orthorhombic Ge2 O8 Si1 Sn1 (Imm2)
functional: DFT (PBEsol)
hole mass (harmonic mean over directions): 1.312 m_e

trigonal I1 Mg1 P1 Zn1 (P3m1), +1.6% biaxial strain in the (0001) plane
functional: GW (G₀W₀@PBE)
theoretical band gap: 1.87 eV

cubic Al1 Ga1 W6 (Pm-3)
functional: DFT (PBE)
density of states within about 0.2 eV of the Fermi level: 0.392 states/eV per atom

Na2Li2SSe (R3m)
functional: DFT (PBE)
electron effective mass: 0.30 m_e

BaPO2I (Cmcm)
functional: r²SCAN+D3(BJ)
theoretical band gap: 2.07 eV

YPb2NbO6 (Amm2)
functional: vdW-DF
remark: doubtful: it includes the strain energy of another functional's geometry
formation energy: -2.48 eV/atom

wurtzite InP
functional: DFT (PBE)
volume: 26.6 Å³/atom
measured: InP (F-43m): volume 25.03 Å³/atom (diffraction)

rhombohedral Al1 As4 Ga1 In2 (R3m)
functional: DFT (r2SCAN)
lattice constant a: 4.164 Å
lattice constant c: 40.89 Å
density: 5.080 g/cm³
mean distance to the nearest neighbour: 2.501 Å